Computed values

Q: What does GGA-PBEsol give for SrCaZr2O6 [I-42m]?
A: The conduction-band effective mass is 0.91 m0.

Q: What does MACE-MPA-0 (machine-learned potential) give for HfVN2 [Pmmn]?
A: The E_form is -1.34 eV per atom.

Task: estimate the optB88-vdW result for moncheite (platinum ditelluride).
Answer: lowest zone-centre optic mode frequency (negative when imaginary) 105.3 cm⁻¹

Q: What does CHGNet 0.3.0 (machine-learned potential) give for B1 neodymium monosulfide (+2.4% uniaxial strain along [001])?
A: The lowest zone-centre optic mode frequency (negative when imaginary) is 144.2 cm⁻¹.

Task: estimate the r²SCAN result for BaCdBiF [P4/nmm] (-2% uniaxial strain along [001]) (remark: without LO-TO splitting).
Answer: highest optical phonon frequency at Γ 213 cm⁻¹

Q: What does GGA-PBE give for ordered Ge0.75Sn0.25 [P-4m2] (+2% biaxial strain in the (100) plane)?
A: The electronic density of states near the Fermi level (within about 0.2 eV) is 0.083 states/eV per atom, the strain energy E_s is 6.869 meV per atom and the ⟨σ_∥⟩ (tension positive) is 2.067 GPa.

Q: What does vdW-DF-cx give for InAlO3 [R-3c]?
A: The hole conductivity effective mass (directional harmonic mean) is 1.781 m0.

Task: estimate the GGA-PBE result for InBN2 [P3m1].
Answer: hole conductivity effective mass (directional harmonic mean) 0.398 m0

Experimentally, unstrained Si3N4 (P63/m) has a highest zone-centre phonon of 1047 cm⁻¹ (Raman).
Task: estimate the GGA-PBEsol result for beta-silicon nitride (-0.8% biaxial strain in the (0001) plane) (remark: without LO-TO splitting).
Answer: highest optical phonon frequency at Γ 1053 cm⁻¹

Q: What does GGA-PBEsol give for Li3BaGaTe4 [P-43m]?
A: The bulk modulus B is 31 GPa.

Task: estimate the GGA-PBEsol result for Au10InBi [C2].
Answer: minimum first-shell coordination distance d_min of In 2.881 Å and largest In–ligand distance in the first coordination shell 2.966 Å

Task: estimate the rev-vdW-DF2 result for Sc2O2Se [I4/mmm] (at 10 GPa).
Answer: conduction-band effective mass 3.64 m0

Q: What does LDA give for VSnTe4 [P3m1] (no spin) (remark: doubtful: it includes the strain energy of another functional's geometry)?
A: The ΔE with respect to the FM-initialized state is 181.4 meV per V atom.

Task: estimate the GGA-PBEsol result for ordered Ge1.5Si1.5N4 [P-6] (+3% uniaxial strain along [0001]).
Answer: conduction-band effective mass 0.36 m0

Q: What does PBEsol+D3 give for TlInPAs [Pmm2]?
A: The E_form is -0.02 eV per atom.

Task: estimate the GGA-PBEsol result for InCl (indium(I) chloride) [Cmcm] (+2.4% uniaxial strain along [010], other dimensions held) (remark: doubtful).
Answer: mean high-frequency relative permittivity 6.936 and directionally averaged long-wavelength refractive index 2.634

In the lab, ZrTiSe4 (P2/m) shows a volume of 23.13 Å³/atom (diffraction).
Q: What does MACE-MPA-0+D3(BJ) (machine-learned potential) give for ZrTiSe4 [P4/nbm]?
A: The average volume per atom is 22.2 Å³ per atom.

Q: What does PET-OMat-S (machine-learned potential) give for In3PAs2 [P3m1] (P3m1 order with 33% unlike pairs)?
A: The total-energy difference E − E(ordered P63mc) is -0.028 meV per atom.

Task: estimate the PBE+D3(BJ) result for NbPtSe2Te2 [P2/m] (at 2 GPa).
Answer: electronic density of states near the Fermi level (within about 0.2 eV) 0.729 states/eV per atom

Task: estimate the r²SCAN result for Ge6SSe3Te2 [C2/m].
Answer: unit cell dimension a 17.66 Å, unit cell dimension b 4.034 Å, c 8.109 Å, theoretical density 5.686 g cm⁻³, mean nearest-neighbor separation 2.763 Å and β (conventional cell) 103.9 deg

Q: What does r²SCAN give for cubic perovskite lanthanum aluminate (+1.12% shear strain between [001] and [110])?
A: The hole conductivity effective mass (directional harmonic mean) is 0.916 m0.

Q: What does GGA-PBE give for an ultrathin sheet of TaAsBr?
A: The electronic density of states near the Fermi level (within about 0.2 eV) is 1.031 states/eV per atom.

Q: What does LDA give for Ga4TeSeS2 [P3m1]?
A: The bulk modulus B is 33 GPa.

Task: estimate the GGA-PBE result for K2NbBiO6 [Fm-3m].
Answer: conduction-band effective mass 0.25 m0

Q: What does LDA give for Ag3In [P-6m2] (remark: doubtful)?
A: The electronic density of states near the Fermi level (within about 0.2 eV) is 0.284 states/eV per atom and the average band velocity magnitude at E_F is 9.466 10⁵ m/s.

Q: What does GGA-PBEsol give for Sr2LaNbO6 [Pmm2] (+3% biaxial strain in the (001) plane, other dimensions held) (remark: doubtful)?
A: The hole conductivity effective mass (directional harmonic mean) is 3.692 m0.

Q: What does PET-OMat-S (machine-learned potential) give for Ge2SbInTe5 [P3m1] (P3m1 order with 30% unlike pairs) (remark: doubtful: it includes the strain energy of another functional's geometry)?
A: The relative energy vs. the P3m1 ordering with 20% heteroatomic pairs is -0.998 meV per atom.

Q: What does MACE-MPA-0 (machine-learned potential) give for Ti2NbTa2C5 [R3m] (-2% uniaxial strain along [0001])?
A: The average volume per atom is 10.7 Å³ per atom.

Experimentally, HfSi (Pnma) has a = 6.889, b = 3.772, c = 5.223 Å (diffraction, on the paper's own axes). Experimentally, unstrained HfSi (FeB type, Pnma) has a density of 10.27 g/cm³.
Q: What does GGA-PBE give for FeB-type hafnium monosilicide (+0.5% uniaxial strain along [100])?
A: The unit cell dimension a is 6.932 Å, the unit cell dimension b is 3.784 Å, the c is 5.241 Å, the theoretical density is 9.982 g cm⁻³, the mean nearest-neighbor separation is 2.589 Å and the minimum first-shell coordination distance d_min of Hf is 2.708 Å.

Q: What does rSCAN give for W4Mo [R-3m]?
A: The electronic density of states near the Fermi level (within about 0.2 eV) is 0.414 states/eV per atom.

Task: estimate the GGA-PBE result for Be5Hf [P6/mmm] (+1.5% shear strain between [1-100] and [0001]).
Answer: electronic density of states near the Fermi level (within about 0.2 eV) 0.229 states/eV per atom, strain energy E_s 1.161 meV per atom and shear stress τ 2.423 GPa

Q: What does LDA give for FeB-type titanium monosilicide (+3% biaxial strain in the (010) plane)?
A: The electronic density of states near the Fermi level (within about 0.2 eV) is 0.378 states/eV per atom.